With DFT-r2SCAN, we obtain for tetragonal NaTaF$_6$ (sodium tantalum fluoride) (P4$_2$/mcm) a static ε$_r$ of 11.2. With DFT-r2SCAN, we obtain for monoclinic Ba$_2$Si$_3$O$_8$ (P2$_1$) a static ε$_r$ of 8.3. In experiments on Ba2Si3O8 (P21/c), the static permittivity is 8.2 (polycrystal, 98.6% dense, Hakki-Coleman resonator).